{"formula": "Heusler TiCo2Al", "xc": "PET-OMat-S (machine-learned potential)", "lowest ω_opt(Γ) (< 0 if imaginary) [cm⁻¹]": 219.6}
{"formula": "CdZn4Se2Te3", "sg": "R3m", "case": "ε_[1-100] = -2%, uniaxial", "xc": "HISS+SOC", "mean atomic volume [Å³/atom]": 27.0}
{"formula": "TiRe", "sg": "Pm-3m", "experimental value": "volume = 15.16 Å³/atom (diffraction)", "xc": "DFT-PBEsol", "mean atomic volume [Å³/atom]": 14.7}
{"formula": "Cs2KCo3Se6", "sg": "C2/m", "xc": "DFT-HSE06", "theoretical bandgap energy [eV]": 1.59}
{"formula": "SrMgNH", "sg": "R3m", "xc": "DFT-r2SCAN", "ΔEf [eV per atom]": -0.62}
{"formula": "Ni2AlSi", "sg": "Fm-3m", "case": "lattice fixed to that of Ru2AlSi", "xc": "DFT-r2SCAN", "lowest ω_opt(Γ) (< 0 if imaginary) [cm⁻¹]": 84.82}
{"formula": "ScMoV4", "sg": "F-43m", "xc": "PET-OMat-S (machine-learned potential)", "mean atomic volume [Å³/atom]": 15.2}
{"formula": "HfS2", "sg": "R-3m", "xc": "rev-vdW-DF2", "mean atomic volume [Å³/atom]": 22.7}
{"formula": "La4Sb3As", "sg": "Pm-3m", "xc": "rev-vdW-DF2", "remark": "doubtful: it includes the strain energy of another functional's geometry", "ΔEf [eV per atom]": -1.32}
{"formula": "Ga3Al3P2Sb4", "sg": "P3m1", "case": "lattice fixed to that of Ga3Al3As2Sb4", "xc": "PET-MAD-S 1.6 (machine-learned potential)", "remark": "without LO-TO splitting", "highest Γ-point phonon frequency [cm⁻¹]": 400}
{"formula": "NbW3", "sg": "Immm", "case": "at 8 GPa", "xc": "DFT-r2SCAN", "longest center-to-vertex distance in the W coordination polyhedron [angstrom]": 2.762, "volumetric change [%]": -2.668}
{"formula": "Hf3ZrN4Se2", "sg": "Cm", "xc": "DFT-HSE06", "ΔEf [eV per atom]": -1.78}
{"formula": "LaFCl2", "sg": "C2/c", "xc": "DFT-HSE06", "theoretical direct band gap [eV]": 6.520}
{"formula": "CdMg3ZnS2Te3", "sg": "Cm", "xc": "DFT-PBEsol", "remark": "doubtful", "orientationally averaged electronic relative permittivity εr,∞": 6.224, "static refractive index n(0) averaged over directions": 2.495}
{"formula": "thortveitite (Sc2Si2O7)", "sg": "C2/m", "case": "+2.4% biaxial strain in the (001) plane", "xc": "rigid-ion Morse (force field)", "strain energy Es [meV per atom]": 9.081, "average in-plane normal stress (+ tensile, − compressive) [GPa]": 5.013}
{"formula": "Mg4IrCuIn2", "sg": "P-6m2", "xc": "r²SCAN+rVV10", "theoretical bandgap energy [eV]": 0.00}
{"formula": "InAl3P4", "sg": "Pmm2", "xc": "DFT-PBEsol", "static k value": 11.3}
{"formula": "IrCu8", "sg": "I4/mmm", "case": "ε_[110] = -1.5%, uniaxial", "xc": "DFT-PBEsol", "remark": "without LO-TO splitting", "highest Γ-point phonon frequency [cm⁻¹]": 249}
{"formula": "MgZnTe2", "sg": "I-42d", "xc": "DFT-r2SCAN", "lowest ω_opt(Γ) (< 0 if imaginary) [cm⁻¹]": 57.36}
{"formula": "HfPdNi", "sg": "I4mm", "xc": "r²SCAN+rVV10", "theoretical bandgap energy [eV]": 0.00}
{"formula": "Fe2SnSi3", "sg": "I4mm", "xc": "PET-OMat-S (machine-learned potential)", "bulk elastic modulus [GPa]": 136}
{"formula": "Cu2ThSb2", "sg": "P-3m1", "xc": "DFT-HSE06", "lowest ω_opt(Γ) (< 0 if imaginary) [cm⁻¹]": 63.24}
{"formula": "CaZn2Ga2N4", "sg": "Cm", "xc": "DD-PBE0+SOC", "theoretical direct band gap [eV]": 2.172}
{"formula": "GeO", "sg": "I4/m", "xc": "rVV10", "theoretical direct band gap [eV]": 1.927}
{"formula": "GaAlB2N4", "sg": "R3m", "case": "at 9 GPa", "xc": "PET-OMAD-S (machine-learned potential)", "mean atomic volume [Å³/atom]": 8.1}
{"formula": "Si3Ge2Sn", "sg": "I-4m2", "xc": "DFT-PBEsol", "ΔEf [eV per atom]": 0.07}
{"formula": "Sc2SiTe", "sg": "R-3m", "case": "+2% biaxial strain parallel to (10-10), zero out-of-plane strain", "xc": "TPSS", "average DOS within approximately ±0.2 eV of the Fermi level [states/eV per atom]": 0.193, "average vF [10⁵ m/s]": 5.288}
{"formula": "LiAlS2", "sg": "R-3m", "xc": "PET-MAD-S 1.6 (machine-learned potential)", "ΔEf [eV per atom]": -1.44}
{"formula": "BeGeP2", "sg": "I-42d", "xc": "DFT (LDA)", "theoretical bandgap energy [eV]": 0.69}
{"formula": "CaMnF6", "sg": "R-3", "case": "uniaxial strain ∥ [0001]: -4.5%, transverse dimensions constant", "xc": "TM", "magnetic moment [μB per atom]": 0.38}
{"formula": "La2SnGe", "sg": "Pm", "xc": "DFT-HSE06", "mean atomic volume [Å³/atom]": 29.5}
{"formula": "AgKH2", "sg": "R3m", "xc": "DFT-r2SCAN", "lowest ω_opt(Γ) (< 0 if imaginary) [cm⁻¹]": -505.4, "orientationally averaged electronic relative permittivity εr,∞": 5.168, "static refractive index n(0) averaged over directions": 2.273}